Computed values

MnTaSe2Te2 [P-6m2], Ni substituting for Mn, 1 in 4 by rVV10 (remark: not the ground state) → average DOS within approximately ±0.4 eV of the Fermi level 0.578 states/eV per atom, DOS spin polarization near E$_{F}$ 4.82 %, net spin magnetization integrated over the cell 7.89 μ_B, largest local spin magnetic moment μ$_{spin}$ 2.738 μ_B
GeSb$_{2}$Se$_{4}$ [No. 166], (11$\bar{2}$0) facet, t$_{film}$ = 5.8 Å by DFT-PBEsol → mean distance to the closest neighbouring atom 2.504 Å, film thickness t from the outermost nuclear positions 4.457 Å, shortest interatomic contact 2.317 Å
MnCoSn [No. 194] by DFT-PBEsol → calculated electronic band gap 0.00 eV
TiSnSe$_{4}$ [No. 164], Al$_\text{Ti}$ defect, +1% biaxial strain in the (0001) plane, 1/4 doping by DFT-PBE → average DOS within approximately ±0.4 eV of the Fermi level 0.237 states/eV per atom
B1 niobium(IV) carbide, (110) facet, t$_{film}$ = 6.3 Å by DFT-PBEsol → E$_{surf}$ 3.38 J m-2 [experimental value: NbC (Fm-3m): mean surface energy = 2.35 J/m²]
In$_{3}$PAsSb [No. 8] by DFT-PBE → G$_{Hill}$ 24.28 GPa, E$_{Hill}$ 62.13 GPa, Hill-averaged Poisson ratio 0.279, empirical Vickers hardness estimate 3.667 GPa
BaCaSn$_{2}$O$_{6}$ [No. 225] by SevenNet-0 (machine-learned potential) → Debye characteristic temperature from elastic data 503.1 K
trisilicon tetranitride, thin film exposing the (0001) face, ≈7 Å thick, N → Sb substitution at the outermost N sites by DFT (r2SCAN) → EA 3.67 eV
BiSbSTe$_{2}$ [No. 160], atomically thin sheet, layer count 2 by PBE+D3(BJ) → cleavage energy 0.53 J m-2
ordered Al$_{1.5}$In$_{4.5}$S$_{7}$ [No. 6] by PET-OMat-S (machine-learned potential) → ΔH$_{f}$ -0.59 eV per atom
WSSe [No. 160], atomically thin sheet, layer count 3 by PBE+D3(BJ) → calculated direct gap E$_{g}$,dir 0.690 eV [experimental value: WSSe (alloy, P63/mmc): optical gap = 1.77 eV (1 layer, micro-photoluminescence peak)]
GaAl2P3 [Imm2], (010) surface, 5.8 Å film by DFT-PBEsol → calculated electronic band gap 0.46 eV
Co$_{3}$Ir [No. 25] by RPBE → total magnetic moment per atom 1.28 Bohr magnetons per atom
Mg$_{3}$ZnSi$_{4}$N$_{8}$ [No. 1] by HSE06@PBE → calculated electronic band gap 5.19 eV
gallium monophosphide, (110) facet, t$_{film}$ = 9.7 Å by WC → calculated electronic band gap 1.02 eV [experimental value: bulk GaP (F-43m): band gap = 2.2 eV (surface-barrier photoresponse)]
L10 NiFe, (110) facet, t$_{film}$ = 10.7 Å by DFT-PBE → E$_{surf}$ 2.34 J m-2
AlB$_{3}$N$_{3}$P [No. 8], (010) facet, t$_{film}$ = 7.0 Å by vdW-DF-C09 → calculated direct gap E$_{g}$,dir 0.861 eV
tetragonal strontium titanium oxide [No. 140] by DFT-PBEsol → mean atomic volume 11.8 Å³/atom [experimental value: volume = 11.84 Å³/atom (diffraction)]
titanium orthosilicate [No. 44] by hybrid DFT (HSE06) → calculated direct gap E$_{g}$,dir 5.729 eV
AgTlSe [No. 62] by DFT-PBEsol → ΔH$_{f}$ -0.21 eV per atom [experimental value: formation enthalpy = -74.3 kJ/mol (298 K, EMF)]
ZrTiLi2 [Imma] by DFT (r2SCAN) → average DOS within approximately ±0.4 eV of the Fermi level 0.688 states/eV per atom
RuNiAl$_{3}$ [No. 107], (100) facet, t$_{film}$ = 9.2 Å by DFT (r2SCAN) → WF 4.02 eV
CsK$_{3}$Pb$_{2}$O$_{6}$ [No. 6] by DFT-PBEsol → mean atomic volume 19.6 Å³/atom
La2Ni2In [P4/mbm], (100) surface, 11.3 Å film by DFT-PBEsol → average DOS within approximately ±0.2 eV of the Fermi level 0.776 states/eV per atom